Q: What does r²SCAN give for RbTl2Np3O12 (#166)?
A: The atomic volume is 17.9 Å³ per atom.

Task: estimate the r2SCAN+U result for Li8Mn4O11 (#1).
Answer: atomic volume 8.8 Å³ per atom

Q: What does r²SCAN give for HgSc2S4 (#227)?
A: The atomic volume is 22.4 Å³ per atom.

Task: estimate the r²SCAN result for LaAgAu2 (#59).
Answer: atomic volume 22.7 Å³ per atom

Task: estimate the r²SCAN result for CaTi2F10 (#5).
Answer: atomic volume 15.7 Å³ per atom

Q: What does r²SCAN give for AgZnSn (#12)?
A: The atomic volume is 20.1 Å³ per atom.

Task: estimate the r²SCAN result for LaZrAl4 (#216).
Answer: atomic volume 20.1 Å³ per atom

Task: estimate the r²SCAN result for Hf2PdCu3 (#99).
Answer: atomic volume 15.4 Å³ per atom

Q: What does r²SCAN give for Sr2LaPd4Ge4 (#71)?
A: The atomic volume is 21.7 Å³ per atom.

As measured, Cd(CH4N2S)2(SCN)2 (P-1) has a volume of 13.10 Å³/atom (293 K, diffraction).
Q: What does r2SCAN+rVV10 give for Cd(CH4N2S)2(SCN)2 (#2)?
A: The atomic volume is 12.6 Å³ per atom.

Q: What does r²SCAN give for CaMg2Pd3 (P4/mmm)?
A: The atomic volume is 17.6 Å³ per atom.

Task: estimate the r²SCAN result for Ti3Cu3Ga2 (#47).
Answer: atomic volume 14.3 Å³ per atom

Task: estimate the r2SCAN+rVV10 result for OsC3O3Cl2 (C2/m).
Answer: atomic volume 17.8 Å³ per atom

Measurements on SnCl4·3H2O (P21/c) find a volume of 14.96 Å³/atom (150 K, diffraction).
Task: estimate the r2SCAN+rVV10 result for SnCl4·3H2O (#14).
Answer: atomic volume 14.3 Å³ per atom

Task: estimate the r2SCAN+rVV10 result for Tl2Mn2InSe6 (#12).
Answer: atomic volume 25.3 Å³ per atom

Task: estimate the r²SCAN result for YScB12 (#123).
Answer: atomic volume 9.7 Å³ per atom